PdSn₄ (Ccce) / r²SCAN (remark: doubtful: it includes the strain energy of another functional's geometry) / formation energy -0.16 eV per atom [measured: formation enthalpy = -135 kJ/mol]
germanium diselenide (Fdd2), +2.25% biaxial strain in the (001) plane / GGA-PBE / volume 33.9 Å³ per atom
Cs₂TlPb₃I₉ (P3̄m1) / GGA-PBE / calculated band gap 1.51 eV
FePt₃Ni₂ (P2/m), +1.6% biaxial strain in the (001) plane / EAM (force field) / volume 12.9 Å³ per atom